First-principles data

RuCoAl(001) surface (Cmcm, orthorhombic), 10.6 Å film; DFT (LDA) (remark: doubtful: it includes the strain energy of another functional's geometry); surface energy 2.23 J/m2
ScSbTe(010) surface (Pnma, orthorhombic), 8.1 Å film; optPBE-vdW; surface energy 0.78 J/m2
In4PAs3(11-20) surface (R-3m, rhombohedral), 4.0 Å film; DFT (r2SCAN); mean distance to the nearest neighbour 2.575 Å; distance between the film's outermost nuclei 2.431 Å; shortest distance between two atoms 2.521 Å
InSb(101) surface (P42/mnm, tetragonal), 12.0 Å film; hybrid DFT (HSE06); electron affinity 3.85 eV [experimental value: InSb (zincblende, F-43m): electron affinity = 4.6 eV (300 K)]
Ni2Mo3O8 (P63mc, hexagonal), Ni-site Fe (4-fold site), 1 in 4; OFR2 (remark: doubtful: a label or description may not fit the structure that was computed); substitution energy -0.88 eV
NiNbO4 (C2/m), (001) surface, 6.1 Å film; hybrid DFT (HSE06); magnetic moment 0.17 μB/atom
Sb8Te3 (C2/m, monoclinic); DFT (LDA); density of states within about 0.4 eV of the Fermi level 0.197 states/eV per atom
RbAuS2 (P4/mbm); DFT (r2SCAN); formation energy -0.73 eV/atom
Ga2Al2PSb3 (Cm, monoclinic); hybrid DFT (HSE06); volume 26.7 Å³/atom
TaPt(110) surface (P4/mmm, tetragonal), 5.9 Å film; DFT (PBEsol); calculated band gap 0.00 eV [experimental value: bulk TaPt (phase not stated): band gap = 0 eV (a metal, no gap)]
MgO (Fm-3m), Cr substituting for Mg, 1 in 27; DD-RSH-CAM (remark: doubtful); calculated widest gap near the Fermi level 5.779 eV [experimental value: undoped MgO (rock salt, Fm-3m): band gap = 7.7 eV]
TiNiAl2(001) surface (Cmcm, orthorhombic), 6.2 Å film; DFT (r2SCAN); mean distance to the nearest neighbour 2.426 Å; distance between the film's outermost nuclei 5.560 Å; shortest distance between two atoms 2.375 Å
Mg3Pd2In (P4/mmm), (110) surface, 8.7 Å film; HISS (remark: doubtful: it includes the strain energy of another functional's geometry); surface energy 0.99 J/m2
ScPt2Zn (I-4m2); hybrid DFT (HSE06); calculated band gap 0.00 eV
AlB3P2As2 (P3m1); DFT (PBEsol); volume 14.4 Å³/atom
Y2Zn5Si (P21/m, monoclinic), Zn-site Al (3-fold site), 1 in 20; DFT (LDA) (remark: doubtful: it includes the strain energy of another functional's geometry); substitution energy -0.23 eV
V2W (Fd-3m); optB88-vdW; density of states within about 0.4 eV of the Fermi level 0.707 states/eV per atom
MgB2C2(001) surface (Pnnm, orthorhombic), 9.7 Å film; mBEEF; ionization potential 5.38 eV
Hf2Pd3In (P-3m1, trigonal), In-site Mg, 1 in 6; r2SCAN+SOC (remark: doubtful: it includes the strain energy of another functional's geometry); substitution energy 0.08 eV
triclinic CuWO4 (P-1, triclinic); SCAN+rVV10 (remark: not the ground state); density of states within about 0.4 eV of the Fermi level 0.012 states/eV per atom; largest spin moment on one atom 0.708 μB [experimental value: ordered moment = 0.67 μB (for Cu)]
AgAlSnSe4 (Imma, orthorhombic), neutral vacant Sn site, 28-atom cell; DFT (r2SCAN); calculated widest gap near the Fermi level 0.240 eV; calculated gap between filled and empty levels 0.000 eV [experimental value: undoped AgAlSnSe4 (tetragonal): band gap = 1.85 eV]
KAgC2 (P4/mmm, tetragonal), neutral vacant Ag site, 32-atom cell; DFT (PBEsol); net spin moment of the cell 1 μB; largest spin moment on one atom 0.138 μB
CuIrS2 (P21/m, monoclinic); DFT (PBEsol); electron effective mass 0.36 m_e
Pt12Si3Ge (Cm, monoclinic); PET-OMat-S (machine-learned potential); transverse speed of sound in a polycrystal 1.735 km/s; elastic Debye temperature 234.8 K
Mg5Ag4Cu (P4/mmm, tetragonal); HSE12s; calculated band gap 0.00 eV
Sr2Zn2GeSn (P-6m2, hexagonal), Ge-site Al, 1 in 4; DFT (r2SCAN); lattice constant a 4.494 Å; lattice constant c 9.167 Å; mean distance from the doped site to its 3 nearest neighbours 2.567 Å; change in volume per atom 1.179 %
chalcopyrite CdSiP2(110) surface, 6.0 Å film; hybrid DFT (HSE06); ionization potential 5.76 eV
YbNi2P2(100) surface (I4/mmm, tetragonal), 11.5 Å film; DFT (r2SCAN) (remark: doubtful); density of states within about 0.2 eV of the Fermi level 1.051 states/eV per atom
Ca5Bi3 (P63/mcm, hexagonal); BEEF-vdW; density of states within about 0.4 eV of the Fermi level 0.310 states/eV per atom
La3Co3Bi (P63/m), (0001) surface, 8.5 Å film; hybrid DFT (HSE06) (remark: doubtful: it includes the strain energy of another functional's geometry); surface energy 1.47 J/m2
Pt5S4Se5Te (P3m1, trigonal), neutral vacant Pt site (site 2 of 5), 45-atom cell, from the pure elements; r2SCAN+D3(BJ); formation energy 3.73 eV
Zr2NbBi(110) surface (P4/mmm, tetragonal), 12.9 Å film; DFT (r2SCAN); mean distance to the nearest neighbour 2.958 Å; distance between the film's outermost nuclei 11.36 Å; shortest distance between two atoms 2.848 Å